Computed values

YScGaN3 in P3m1, -0.75% biaxial strain in the (0001) plane
functional: PET-MAD-S 1.6 (machine-learned potential)
volume per atom: 11.6 Å3/atom

α-germanium telluride in R3m, no. 160, biaxial ε∥ = -1%, (0001) plane
functional: r2SCAN meta-GGA
volume per atom: 27.7 Å3/atom
experimental value: unstrained GeTe (Fm-3m): volume = 26.81 Å³/atom (diffraction)

lithium barium fluoride in Pm3̄m, no. 221, 8 GPa
functional: GGA-PBEsol
volume per atom: 11.4 Å3/atom

F₂Pb in Fm3̄m, no. 225
functional: PET-OMAD-S (machine-learned potential)
volume per atom: 17.1 Å3/atom
experimental value: volume = 18.02 Å³/atom (diffraction)

cubic aluminum arsenide, uniaxially strained by -0.8% along [001]
functional: revPBE
volume per atom: 23.7 Å3/atom
experimental value: unstrained AlAs (F-43m): volume = 22.67 Å³/atom (diffraction)

rock-salt LiCl in Fm-3m, +1.5% biaxial strain in the (110) plane
functional: GGA-PBEsol
volume per atom: 16.6 Å3/atom
experimental value: unstrained LiCl (Fm-3m): volume = 17.00 Å³/atom (diffraction)

RbO₃Br in R3m, no. 160, biaxial ε∥ = -0.5%, (0001) plane
functional: PET-OMAD-S (machine-learned potential)
volume per atom: 17.7 Å3/atom

hexagonal close-packed yttrium
functional: GGA-PBEsol
volume per atom: 31.4 Å3/atom
experimental value: volume = 33.01 Å³/atom (diffraction)

body-centered cubic vanadium, biaxial ε∥ = -0.5%, (001) plane
functional: PET-MAD-S 1.6 (machine-learned potential)
volume per atom: 13.4 Å3/atom
experimental value: unstrained V (Im-3m): volume = 13.73 Å³/atom (diffraction)

GaBP₂ in P3m1, no. 156, 6 GPa
functional: WC
volume per atom: 14.9 Å3/atom

LuLi in Pm-3m
functional: PBE+D3(BJ)
volume per atom: 22.7 Å3/atom

ordered Ge₀.₂₅Si₀.₇₅ in P3m1, no. 156, biaxial ε∥ = +0.8%, (0001) plane
functional: PET-OMat-S (machine-learned potential)
volume per atom: 21.4 Å3/atom

TiNbC in P3m1, no. 156
functional: r2SCAN+SOC
volume per atom: 13.5 Å3/atom

zinc-blende AlP in F-43m
functional: GFN1-xTB (tight binding)
volume per atom: 21.5 Å3/atom

rock-salt scandium antimonide
functional: PET-OMat-S (machine-learned potential)
volume per atom: 25.6 Å3/atom
experimental value: volume = 24.87 Å³/atom (diffraction)

zinc-blende cadmium telluride in F4̄3m, no. 216, biaxial ε∥ = +3%, (001) plane
functional: GGA-PBEsol
volume per atom: 34.8 Å3/atom
experimental value: unstrained CdTe (F-43m): volume = 34.01 Å³/atom (diffraction)